| Compound | Space group | Case | Method | Remark | Calculated minimum direct band gap [eV] | observed |
|---|---|---|---|---|---|---|
| monoclinic HgBe$_{5}$Te$_{6}$ | Cm | - | WC | - | 1.887 | - |
| monoclinic ordered RuGe$_{0.5}$Si$_{0.5}$ | P2$_{1}$ | +1.6% axial strain in the [010] direction | optB86b-vdW | doubtful: the gap is so narrow that the bands may be crossed or inverted | 0.247 | unstrained RuGe0.5Si0.5 (alloy, P213): band gap = 0.2 eV (electrical transport) |
| zinc-blende aluminum arsenide | F$\bar{4}$3m | external pressure of 3 GPa | LDA | - | 2.222 | AlAs (F-43m) at ambient pressure: smallest direct gap = 3.13 eV (Γ point) |
| orthorhombic tantalum pentoxide | Pbam | - | PBE0 | - | 4.777 | Ta2O5 (Amm2): band gap = 4.0 eV (powder, diffuse reflectance) |
| CdCl2 | R-3m | -1% biaxial strain in the (0001) plane | HSE06@PBE | - | 4.956 | unstrained CdCl2 (R-3m): band gap = 6.4 eV (single crystal, near-normal-incidence reflectance) |
| tetragonal Ba$_{3}$Sr$_{3}$Ge$_{2}$S$_{2}$ | P$\bar{4}$m2 | - | PBE0 | - | 0.567 | - |
| hexagonal sodium antimonide | P6$_{3}$/mmc | +3% axial strain in the [1$\bar{1}$00] direction | vdW-DF-cx | - | 0.351 | unstrained Na3Sb (α, P63/mmc): band gap = 1.1 eV |
| trigonal ordered MoS$_{1.5}$Te$_{0.5}$ | P3m1 | - | GW (G₀W₀@PBEsol) | - | 1.378 | - |